Calculated properties

- CsSbO₂ [#15]: r2SCAN+rVV10 theoretical density 5.16 g/cm^3, energy relative to competing phases -39 meV atom⁻¹, cohesion energy 4.00 eV per atom
- BaNdO(BO₃) [#155]: r²SCAN formation energy from the elements -3.23 eV per atom
- TmOBr [#166]: vdW-DF-cx theoretical density 7.38 g/cm^3, energy relative to competing phases 6 meV atom⁻¹
- TeIBr [P21/c]: optB86b-vdW atomic volume 38.8 Å3/atom
- WO(SeO3)2 [P1]: r2SCAN, of the electrons alone, at long wavelengths birefringence 0.502, index of refraction 2.140
- NaBiW2O8 [I-4]: r2SCAN+rVV10 theoretical density 7.75 g/cm^3, energy relative to competing phases -13 meV atom⁻¹, cohesion energy 5.80 eV per atom
- AgI₃O₈ [#82]: HSE computed E_g (direct) 3.69 eV
- KAlGe [#129]: r²SCAN smallest eigenvalue of the plasma frequency tensor 0.14 eV, solar absorptance α_s (flat surface) 63 %, quasi-static Q_LSPR (−ε_1/ε_2) at 633 nm 0.00, optical reflectance for 633 nm light 37 %
- K₂PtAs₂S₆ [#147]: HSE computed band gap 1.56 eV
- ScNbTe₂ [#187]: r2SCAN+rVV10 atomic volume 22.8 Å3/atom
- Pt₂CuAl₄ [#166]: r²SCAN atomic volume 15.1 Å3/atom
- RuB2-type OsB₂: r²SCAN atomic volume 9.2 Å3/atom; vs measured: volume 9.18 Å³/atom (diffraction)
- Th2IrN2 [I4/mmm]: GGA-PBEsol electrical resistivity of a square nanowire 8 nm wide at room temperature 19.0 μΩ·cm
- SnClF [P21/m], window: 120 400: perturbation theory for the Raman spectrum (r2SCAN, on rev-vdW-DF2's modes) Raman scattering efficiency of the strongest peak in the 120–400 cm⁻¹ range 1611.0 10⁻⁹ per cm and steradian, Raman efficiency summed over all non-longitudinal modes between 120 and 400 cm⁻¹ 1842.1 10⁻⁹ per cm and steradian, integrated intensity of the strongest Raman peak between 120 and 400 cm⁻¹ relative to the total above 50 cm⁻¹ (LO modes excluded) 72 %
- ordered TeBr₀.₅Cl₀.₅ [#12]: HSE06+D3 computed band gap 1.51 eV
- KGeBr3 [R3c]: HSE computed E_g (direct) 2.33 eV